Computed values

With GFN1-xTB (tight binding), we obtain for MoSSe [P3m1] ((0001)-plane biaxial strain: +3%, cell clamped out of plane) (remark: doubtful: it relaxed to a cell whose proportions differ from the given one's by over 8%) a theoretical E_gap of 0.12 eV. Measurements on MoSSe (P3m1) find an optical gap of 1.78 eV (film, 1 layer, 0 K, photoluminescence of the neutral exciton).

Calculations on high quartz (silicon(IV) oxide) (ε_biax = -2.4% in the (10-10) plane) with mBJ yield a theoretical E_gap of 8.33 eV. In the lab, unstrained SiO2 (phase not stated) shows a band gap of 9.0 eV (300 K).

With LDA, we obtain for PbSnSeTe [R3m] (-3.6% uniaxial strain parallel to [0001]) a theoretical E_gap of 0.00 eV.

Calculations on fluorite-type CoSi2 [Fm-3m] (-1.5% biaxial strain in the (110) plane) with PBEsol yield a theoretical E_gap of 0.00 eV.

With r2SCAN+rVV10, we obtain for plumbous bromide [Cmce] (remark: doubtful: a label or description may not fit the structure that was computed) a theoretical E_gap of 2.86 eV. As measured, PbBr2 (Pnma) has a band gap of 4.23 eV (from exciton spectrum).

With HSE03, we obtain for a free-standing 2D crystal of ordered In0.5Ga0.5S (fixed InGaSe2 cell) a theoretical E_gap of 2.14 eV.

Calculations on GeHf2N4 [Pm] with PBE0@PBE yield a theoretical E_gap of 3.27 eV.

With HSE06@PBE, we obtain for GaInO3 [R-3] (+1% uniaxial strain parallel to [1-100]) a theoretical E_gap of 3.25 eV. Experiment gives unstrained GaInO3 (β-Ga2O3 type, C2/m) a band gap of 3.3 eV (approximate).

With revTPSS, we obtain for In4TeSeS2 [P3m1] (ε_biax = +0.5% in the (0001) plane) a theoretical E_gap of 0.29 eV.

Calculations on Sb2Se3 [C2/m] with PBE+D3(BJ) (remark: doubtful: the gap is so narrow that the bands may be crossed or inverted) yield a theoretical E_gap of 0.13 eV. In experiments on Sb2Se3 (phase not stated), the band gap is 1.18 eV (direct).

Calculations on ordered Zr0.25Ti0.75O2 [P1] ((001)-plane biaxial strain: +1%, cell clamped out of plane) with LDA yield a theoretical E_gap of 2.24 eV.

Calculations on SrSi2 [P-3m1] with PBE yield a theoretical E_gap of 0.00 eV. Experiment gives SrSi2 (P4332) a band gap of 0.04 eV (polycrystal, electrical transport).